Computed values

antifluorite Rb2O by HSE06 -> calculated minimum direct band gap 3.27 eV
NaCl-type YbSe, on the r2SCAN+rVV10 structure by HSE06 with spin-orbit coupling -> calculated minimum direct band gap 0.51 eV
γ-CuBr (space group F-43m), on the r2SCAN structure by r²SCAN with independent particles and r²SCAN's gap -> electronic contribution to the dielectric constant 5.28; vs measured: electronic permittivity 4.4
NaCl-type NaBr by r²SCAN -> electronic contribution to the dielectric constant 2.72; vs measured: electronic permittivity 2.62 (square of refractive index, labelled sodium D line)
perite (BiPbO2Cl) by r²SCAN0 -> lattice constant a 5.613 Å, cell length b 12.476 Å, lattice constant c 5.550 Å; vs measured: a = 5.627, b = 12.425, c = 5.575 Å (diffraction, on the paper's own axes)
triclinic InTlP2Se6 (space group P-1) by r²SCAN -> V/N 28 A^3/atom; vs measured: volume 26.06 Å³/atom (175 K, diffraction)
full-Heusler InMnCu2 by GGA-PBE -> lattice constant a 6.206 Å; vs measured: a = 6.206 Å (L21, 298 K)
cubic SnNb3 by BEEF-vdW -> formation energy from the elements -0.2 eV per atom; vs measured: NbSn0.3333 (alloy, Pm-3n): formation enthalpy -21.59 kJ/mol (298 K, Knudsen effusion mass spectrometry at high temperature)
A-type Pr2O3 by RPBE -> lattice constant a 3.932 Å, lattice constant c 6.241 Å; vs measured: a = 3.85, c = 6 Å (powder X-ray diffraction)
FeSi-type OsSi (space group P2_13) by PBE+D3 -> formation energy from the elements -0.4 eV per atom; vs measured: formation enthalpy -65.2 kJ/mol, or -0.338 eV/atom (298 K)
BaV2O6·H2O (space group P212121) by r²SCAN -> formation energy from the elements -2.4 eV per atom
rock-salt RbF (space group Fm-3m), on the r2SCAN structure by G0W0 from r²SCAN -> calculated bandgap 9.7 eV; vs measured: band gap 10.5 eV (rocksalt, 80 K, direct, Γ15(3/2)-Γ1 interband threshold, optical absorption)
SrGa2S4 (space group Fddd) by LDA -> lattice constant a 12.016 Å, cell length b 20.143 Å, lattice constant c 20.417 Å; vs measured: a = 12.222, b = 20.501, c = 20.843 Å (orthorhombic layered, single crystal, 293 K, Fddd setting, single-crystal XRD, on the paper's own axes)
tetragonal CuLaOSe (space group P4/nmm) by LDA -> calculated minimum direct band gap 1.35 eV; vs measured: band gap 2.8 eV (ZrCuSiAs type)
ErFeO3 (space group Pnma) by HSEsol -> static k value 24
BIBO (BiB3O6) by revPBE (remark: it relaxed far from the starting structure) -> shear modulus (isotropic average) 23.3 GPa, Young's modulus of a randomly oriented polycrystal 60.0 GPa, Poisson's ratio of a randomly oriented polycrystal 0.288, C11 138 GPa, C12 66.4 GPa, C13 55.6 GPa